Simulation summary

r2SCAN gives SnCdSe2 (space group P4/mmm, tetragonal) a computed bandgap of 0.0 eV. HSE06 predicts that Na4SeS (space group P4/mmm) has a computed bandgap of 3.2 eV. AM05 predicts that Mg2CdSc6In3 (space group C2/m) (+2.4% biaxial strain in the (100) plane, other dimensions held) has a computed bandgap of 0.0 eV. HSE06 predicts that Mg2Y2LuIn (space group P-3m1) (+1.5% biaxial strain in the (0001) plane, other dimensions held) has a computed bandgap of 0.0 eV. HISS gives Heusler AlCu2Ti (+2% (110) biaxial strain, out-of-plane dimension fixed) a computed bandgap of 0.0 eV. PBEsol+SOC gives TaVMoCu (space group F-43m) a computed bandgap of 0.0 eV. M06-SX gives HfIn2N2 (space group R-3m, rhombohedral) a computed bandgap of 0.5 eV. HSE06 predicts that ScV2Al4 (space group I4/mmm) has a computed bandgap of 0.0 eV. PBEsol gives Ni5AuSn6 (space group R-3) (at 12 GPa) a computed bandgap of 0.0 eV. PBEsol+DMFT predicts that Al4Co5Ge (space group P4/mmm, tetragonal) (under uniaxial strain of -0.5% in the [001] direction) has a computed bandgap of 0.0 eV. HSEsol predicts that Cu3NiLa2 (space group Pmm2, orthorhombic) has a computed bandgap of 0.0 eV. DSH predicts that BaMgAsF (space group P4/nmm) has a computed bandgap of 2.7 eV. In experiments on Bi2Te1.5S1.5 (alloy, R-3m), the band gap is 0.2 eV (ARPES at 10-80 K). r²SCAN+D4 predicts that Bi4Te3S3 (space group Pmn21, orthorhombic) has a computed bandgap of 1.0 eV. WC+SOC predicts that RhHfLiGe (space group F-43m, cubic) has a computed bandgap of 1.6 eV. HISS predicts that CrAu2O2 (space group P-3m1, trigonal) (-1% equibiaxial strain in (0001)) has a computed bandgap of 0.0 eV. HSE06+D3(BJ) predicts that MoWSnS6 (space group Cm, monoclinic) (under uniaxial strain of +1% in the [010] direction) has a computed bandgap of 0.9 eV.